| Crystal | Symmetry | Functional | r²SCAN energy gap with spin-orbit interaction [eV] | measured |
|---|---|---|---|---|
| MgAl2O4 | P3m1 | r2SCAN + SOC | 5.48 | - |
| Ba2PaN3 | C2/m | r2SCAN + SOC | 0.58 | - |
| Ba10YBi9O30 | P-1 | r2SCAN + SOC | 0.62 | - |
| Rb2HfBr5F | I4mm | r2SCAN + SOC | 3.35 | - |
| C8H11N7O5 | P-1 | r2SCAN + SOC | 2.40 | - |
| KPb2(CO3)2F | P63/mmc | r2SCAN + SOC | 3.40 | band gap = 3.9 eV (UV-vis absorption edge) |
| Na3As | Fm-3m | r2SCAN + SOC | 0.80 | - |
| beta-SrCN2 | R-3m | r2SCAN + SOC | 3.53 | - |
| Lu2Ti4O11 | C2/c | r2SCAN + SOC | 3.50 | - |
| Cu4ZrSe4 | I-42m | r2SCAN + SOC | 1.63 | - |
| Cs2SrYbAs2 | P-4m2 | r2SCAN + SOC | 0.00 | - |
| Nb3SeI4Cl3 | P3m1 | r2SCAN + SOC | 0.93 | - |